Simulation summary

Compound & Space group & observed & Functional & Result \\
\hline
wurtz-kesterite Li$_2$ZnSnSe$_4$ & - & - & DFT-r2SCAN & frequency of the strongest Raman-active phonon 197 cm⁻¹; area percentage of the strongest Raman peak 28; Raman scattering efficiency S of the strongest mode 1200 ×10⁻⁹ per cm per sr; total Raman scattering efficiency 4100 ×10⁻⁹ per cm per sr; Tr(ε$_∞$)/3 5.39 \\
BeAl$_2$SiN$_4$ & No. 121 & - & DFT-r2SCAN & frequency of the strongest Raman-active phonon 630 cm⁻¹; area percentage of the strongest Raman peak 56; Raman scattering efficiency S of the strongest mode 54 ×10⁻⁹ per cm per sr; total Raman scattering efficiency 96 ×10⁻⁹ per cm per sr; Tr(ε$_∞$)/3 4.26 \\
wurtzite copper(I) iodide & No. 186 & CuI (F-43m): electronic permittivity = 4.84 & r²SCAN+rVV10 and r²SCAN & frequency of the strongest Raman-active phonon 141 cm⁻¹; area percentage of the strongest Raman peak 46; Raman scattering efficiency S of the strongest mode 410 ×10⁻⁹ per cm per sr; total Raman scattering efficiency 890 ×10⁻⁹ per cm per sr; Tr(ε$_∞$)/3 5.68 \\
CsCN7 & P212121 & - & DFT-r2SCAN & frequency of the strongest Raman-active phonon 69 cm⁻¹; area percentage of the strongest Raman peak 13; Raman scattering efficiency S of the strongest mode 130 ×10⁻⁹ per cm per sr; total Raman scattering efficiency 1000 ×10⁻⁹ per cm per sr; Tr(ε$_∞$)/3 2.56 \\
orthorhombic beryllium silicon nitride & - & - & DFT-r2SCAN & frequency of the strongest Raman-active phonon 719 cm⁻¹; area percentage of the strongest Raman peak 41; Raman scattering efficiency S of the strongest mode 58 ×10⁻⁹ per cm per sr; total Raman scattering efficiency 140 ×10⁻⁹ per cm per sr; Tr(ε$_∞$)/3 4.27 \\
MgTiIrAl & F-43m & - & DFT-r2SCAN & frequency of the strongest Raman-active phonon 280 cm⁻¹; area percentage of the strongest Raman peak 86; Raman scattering efficiency S of the strongest mode 6500 ×10⁻⁹ per cm per sr; total Raman scattering efficiency 7500 ×10⁻⁹ per cm per sr; Tr(ε$_∞$)/3 18.96 \\
hcp hafnium & No. 194 & - & DFT-r2SCAN & frequency of the strongest Raman-active phonon 87 cm⁻¹ \\
Bi$_2$Te$_2$S & No. 160 & - & r²SCAN+rVV10 and r²SCAN & frequency of the strongest Raman-active phonon 68 cm⁻¹; area percentage of the strongest Raman peak 23; Raman scattering efficiency S of the strongest mode 76000 ×10⁻⁹ per cm per sr; total Raman scattering efficiency 330000 ×10⁻⁹ per cm per sr; Tr(ε$_∞$)/3 19.67 \\
FeCo3 & Fm-3m & - & DFT-r2SCAN & frequency of the strongest Raman-active phonon 241 cm⁻¹ \\
tin disulfide & No. 227 & SnS2 (P-3m1): electronic permittivity = 7.6 (in the basal plane) & DFT-r2SCAN & frequency of the strongest Raman-active phonon 322 cm⁻¹; area percentage of the strongest Raman peak 97; Raman scattering efficiency S of the strongest mode 3000 ×10⁻⁹ per cm per sr; total Raman scattering efficiency 3100 ×10⁻⁹ per cm per sr; Tr(ε$_∞$)/3 6.36 \\
Ag5SbS4 & Cmc21 & - & DFT-r2SCAN & frequency of the strongest Raman-active phonon 335 cm⁻¹; area percentage of the strongest Raman peak 45; Raman scattering efficiency S of the strongest mode 7300 ×10⁻⁹ per cm per sr; total Raman scattering efficiency 16000 ×10⁻⁹ per cm per sr; Tr(ε$_∞$)/3 8.71 \\
Mg2HgZn2Se5 & I-4m2 & - & r²SCAN+rVV10 and r²SCAN & frequency of the strongest Raman-active phonon 89 cm⁻¹; area percentage of the strongest Raman peak 47; Raman scattering efficiency S of the strongest mode 250 ×10⁻⁹ per cm per sr; total Raman scattering efficiency 540 ×10⁻⁹ per cm per sr; Tr(ε$_∞$)/3 6.04 \\
BaSi6N8 & Imm2 & - & DFT-r2SCAN & frequency of the strongest Raman-active phonon 945 cm⁻¹; area percentage of the strongest Raman peak 15; Raman scattering efficiency S of the strongest mode 23 ×10⁻⁹ per cm per sr; total Raman scattering efficiency 160 ×10⁻⁹ per cm per sr; Tr(ε$_∞$)/3 4.43 \\
K$_2$Se$_2$O$_7$ & No. 15 & - & DFT-r2SCAN & frequency of the strongest Raman-active phonon 901 cm⁻¹; area percentage of the strongest Raman peak 31; Raman scattering efficiency S of the strongest mode 150 ×10⁻⁹ per cm per sr; total Raman scattering efficiency 480 ×10⁻⁹ per cm per sr; Tr(ε$_∞$)/3 2.50 \\
IrSi3As2 & P1 & - & DFT-r2SCAN & frequency of the strongest Raman-active phonon 518 cm⁻¹; area percentage of the strongest Raman peak 17; Raman scattering efficiency S of the strongest mode 10000 ×10⁻⁹ per cm per sr; total Raman scattering efficiency 60000 ×10⁻⁹ per cm per sr; Tr(ε$_∞$)/3 17.09 \\
In$_3$(PO$_4$)$_2$ & No. 220 & - & DFT-r2SCAN & frequency of the strongest Raman-active phonon 186 cm⁻¹; area percentage of the strongest Raman peak 25; Raman scattering efficiency S of the strongest mode 200 ×10⁻⁹ per cm per sr; total Raman scattering efficiency 810 ×10⁻⁹ per cm per sr; Tr(ε$_∞$)/3 3.73 \\
AlB2-type yttrium diboride & No. 191 & - & DFT-r2SCAN & frequency of the strongest Raman-active phonon 601 cm⁻¹ \\
BiInS$_3$ & No. 40 & - & r²SCAN+rVV10 and r²SCAN & frequency of the strongest Raman-active phonon 298 cm⁻¹; area percentage of the strongest Raman peak 24; Raman scattering efficiency S of the strongest mode 4000 ×10⁻⁹ per cm per sr; total Raman scattering efficiency 17000 ×10⁻⁹ per cm per sr; Tr(ε$_∞$)/3 8.02 \\
YSc$_2$N$_3$ & No. 164 & - & DFT-r2SCAN & frequency of the strongest Raman-active phonon 389 cm⁻¹; area percentage of the strongest Raman peak 54; Raman scattering efficiency S of the strongest mode 1300 ×10⁻⁹ per cm per sr; total Raman scattering efficiency 2400 ×10⁻⁹ per cm per sr; Tr(ε$_∞$)/3 10.20 \\
ordered CuIn$_{0.5}$Al$_{0.5}$Se$_{0.5}$S$_{1.5}$ & No. 1 & - & DFT-r2SCAN & frequency of the strongest Raman-active phonon 286 cm⁻¹; area percentage of the strongest Raman peak 27; Raman scattering efficiency S of the strongest mode 3600 ×10⁻⁹ per cm per sr; total Raman scattering efficiency 13000 ×10⁻⁹ per cm per sr; Tr(ε$_∞$)/3 7.28 \\
BiGaTe & No. 6 & - & r²SCAN+rVV10 and r²SCAN & frequency of the strongest Raman-active phonon 102 cm⁻¹; area percentage of the strongest Raman peak 76; Raman scattering efficiency S of the strongest mode 28000 ×10⁻⁹ per cm per sr; total Raman scattering efficiency 37000 ×10⁻⁹ per cm per sr; Tr(ε$_∞$)/3 10.03 \\
Mg$_2$SiSe$_4$ & No. 121 & - & r²SCAN+rVV10 and r²SCAN & frequency of the strongest Raman-active phonon 113 cm⁻¹; area percentage of the strongest Raman peak 46; Raman scattering efficiency S of the strongest mode 530 ×10⁻⁹ per cm per sr; total Raman scattering efficiency 1200 ×10⁻⁹ per cm per sr; Tr(ε$_∞$)/3 4.62 \\
Ca$_2$ZrSnO$_6$ & No. 146 & - & DFT-r2SCAN & frequency of the strongest Raman-active phonon 532 cm⁻¹; area percentage of the strongest Raman peak 18; Raman scattering efficiency S of the strongest mode 43 ×10⁻⁹ per cm per sr; total Raman scattering efficiency 240 ×10⁻⁹ per cm per sr; Tr(ε$_∞$)/3 3.96 \\
Ca$_{10}$V$_6$O$_{25}$ & No. 174 & - & DFT-r2SCAN & frequency of the strongest Raman-active phonon 882 cm⁻¹; area percentage of the strongest Raman peak 26; Raman scattering efficiency S of the strongest mode 180 ×10⁻⁹ per cm per sr; total Raman scattering efficiency 720 ×10⁻⁹ per cm per sr; Tr(ε$_∞$)/3 3.36 \\
SrSi$_6$N$_8$ & No. 44 & - & DFT-r2SCAN & frequency of the strongest Raman-active phonon 958 cm⁻¹; area percentage of the strongest Raman peak 13; Raman scattering efficiency S of the strongest mode 21 ×10⁻⁹ per cm per sr; total Raman scattering efficiency 160 ×10⁻⁹ per cm per sr; Tr(ε$_∞$)/3 4.29 \\
SnBrCl & Pnma & - & r²SCAN+rVV10 and r²SCAN & frequency of the strongest Raman-active phonon 90 cm⁻¹; area percentage of the strongest Raman peak 30; Raman scattering efficiency S of the strongest mode 1300 ×10⁻⁹ per cm per sr; total Raman scattering efficiency 4400 ×10⁻⁹ per cm per sr; Tr(ε$_∞$)/3 5.16 \\
Ag$_2$MgScF$_7$ & No. 44 & - & DFT-r2SCAN & frequency of the strongest Raman-active phonon 550 cm⁻¹; area percentage of the strongest Raman peak 16; Raman scattering efficiency S of the strongest mode 8.1 ×10⁻⁹ per cm per sr; total Raman scattering efficiency 52 ×10⁻⁹ per cm per sr; Tr(ε$_∞$)/3 2.49 \\
Pb2O(SO4) & C2/m & - & DFT-r2SCAN & frequency of the strongest Raman-active phonon 151 cm⁻¹; area percentage of the strongest Raman peak 28; Raman scattering efficiency S of the strongest mode 200 ×10⁻⁹ per cm per sr; total Raman scattering efficiency 740 ×10⁻⁹ per cm per sr; Tr(ε$_∞$)/3 3.81 \\
potassium nonahydridorhenate & No. 189 & - & DFT-r2SCAN & frequency of the strongest Raman-active phonon 2069 cm⁻¹; area percentage of the strongest Raman peak 32; Raman scattering efficiency S of the strongest mode 270 ×10⁻⁹ per cm per sr; total Raman scattering efficiency 830 ×10⁻⁹ per cm per sr; Tr(ε$_∞$)/3 2.69 \\
potassium lanthanum tetraphosphate & No. 4 & - & DFT-r2SCAN & frequency of the strongest Raman-active phonon 1175 cm⁻¹; area percentage of the strongest Raman peak 19; Raman scattering efficiency S of the strongest mode 39 ×10⁻⁹ per cm per sr; total Raman scattering efficiency 210 ×10⁻⁹ per cm per sr; Tr(ε$_∞$)/3 2.56 \\
Cu3TaTe2S2 & Cmm2 & - & DFT-r2SCAN & frequency of the strongest Raman-active phonon 218 cm⁻¹; area percentage of the strongest Raman peak 32; Raman scattering efficiency S of the strongest mode 2600 ×10⁻⁹ per cm per sr; total Raman scattering efficiency 8300 ×10⁻⁹ per cm per sr; Tr(ε$_∞$)/3 7.21 \\
Ba$_2$MoO$_5$ & No. 1 & - & DFT-r2SCAN & frequency of the strongest Raman-active phonon 152 cm⁻¹; area percentage of the strongest Raman peak 13; Raman scattering efficiency S of the strongest mode 150 ×10⁻⁹ per cm per sr; total Raman scattering efficiency 1200 ×10⁻⁹ per cm per sr; Tr(ε$_∞$)/3 3.33 \\